Q: What does r2SCAN give for Cd3MgS3Se (space group P3m1, #156)?
A: The a-axis length is 4.171 Å, the cell length c is 13.58 Å, the ρ_calc is 4.357 g/cm^3, the mean NN distance is 2.539 Å, the minimum distance from S to its nearest neighbors is 2.500 Å and the longest S bond length in the first coordination shell is 2.553 Å.

Task: estimate the r2SCAN result for Co2NiAl (space group P4/mmm).
Answer: a-axis length 3.428 Å, cell length c 3.830 Å, ρ_calc 7.507 g/cm^3, mean NN distance 2.424 Å, minimum distance from Al to its nearest neighbors 2.424 Å and longest Al bond length in the first coordination shell 2.570 Å

Experimentally, unstrained VB2 (P6/mmm) has a density of 5070 kg/m³.
Q: What does r2SCAN give for VB2 (space group R-3m) (-1.6% uniaxial strain along [0001])?
A: The a-axis length is 2.940 Å, the cell length c is 19.70 Å, the ρ_calc is 4.904 g/cm^3, the mean NN distance is 1.867 Å, the minimum distance from B to its nearest neighbors is 1.698 Å and the longest B bond length in the first coordination shell is 1.793 Å.

Task: estimate the PBEsol result for NbO4Ti (space group I-4m2, #119) (-2% [001] uniaxial strain).
Answer: a-axis length 3.920 Å, cell length c 9.376 Å, ρ_calc 4.720 g/cm^3, mean NN distance 1.989 Å, minimum distance from Ti to its nearest neighbors 1.989 Å and longest Ti bond length in the first coordination shell 1.999 Å

Q: What does r2SCAN give for Ca5O6Sr (space group C2/m, #12) (-0.5% (001) biaxial strain)?
A: The a-axis length is 5.924 Å, the lattice parameter b is 10.26 Å, the cell length c is 5.961 Å, the ρ_calc is 3.729 g/cm^3, the mean NN distance is 2.373 Å and the minimum distance from Sr to its nearest neighbors is 2.488 Å.

Experimentally, unstrained WC (P-6m2) has a density of 15.5 g/cm³ (ceramic, true specific gravity). Experimentally, unstrained WC (hP2, P-6m2) has a = 2.91 Å.
Task: estimate the r2SCAN result for hexagonal WC (space group P-6m2) (+3% biaxial strain in the (11-20) plane).
Answer: a-axis length 2.968 Å, cell length c 2.921 Å, ρ_calc 14.93 g/cm^3, mean NN distance 2.226 Å, minimum distance from C to its nearest neighbors 2.226 Å and longest C bond length in the first coordination shell 2.260 Å

Task: estimate the HSE06 result for AlNbO4 (space group Cmmm) (+1% biaxial strain in the (100) plane).
Answer: a-axis length 6.344 Å, lattice parameter b 6.555 Å, cell length c 3.006 Å, ρ_calc 4.885 g/cm^3, mean NN distance 1.952 Å and minimum distance from Al to its nearest neighbors 1.934 Å

Task: estimate the r2SCAN+D3(BJ) result for ordered GaTe0.5S0.5 (space group R3m, #160).
Answer: a-axis length 3.852 Å, cell length c 24.14 Å, ρ_calc 4.804 g/cm^3, mean NN distance 2.463 Å, minimum distance from S to its nearest neighbors 2.417 Å and longest S bond length in the first coordination shell 2.417 Å

Task: estimate the HSE06 result for CdMgSTe (space group P3m1, #156) (+1% [0001] uniaxial strain).
Answer: a-axis length 4.345 Å, cell length c 7.156 Å, ρ_calc 4.207 g/cm^3, mean NN distance 2.564 Å, minimum distance from S to its nearest neighbors 2.446 Å and longest S bond length in the first coordination shell 2.623 Å

Task: estimate the r2SCAN result for Ga2SeSi (space group I-42d, #122).
Answer: a-axis length 5.679 Å, cell length c 11.48 Å, ρ_calc 4.421 g/cm^3, mean NN distance 2.428 Å and average distance between Si and its 4 nearest neighbours 2.384 Å

Q: What does r2SCAN give for CSi7 (space group P-4m2, #115) (-0.5% (001) biaxial strain)?
A: The a-axis length is 3.631 Å, the cell length c is 10.46 Å, the ρ_calc is 2.511 g/cm^3, the mean NN distance is 2.212 Å, the minimum distance from Si to its nearest neighbors is 2.069 Å and the longest Si bond length in the first coordination shell is 2.304 Å.

Experiment gives GeS2 (I-42d) at ambient pressure a = 5.48, c = 9.143 Å (diffraction). Experiment gives GeS2 (orthorhombic, Fdd2) at ambient pressure a density of 2.94 g/cm³ (287 K).
Task: estimate the r2SCAN result for GeS2 (space group I-42d, #122) (at 2 GPa).
Answer: a-axis length 5.390 Å, cell length c 9.217 Å, ρ_calc 3.393 g/cm^3, mean NN distance 2.217 Å, minimum distance from Ge to its nearest neighbors 2.217 Å and longest Ge bond length in the first coordination shell 2.217 Å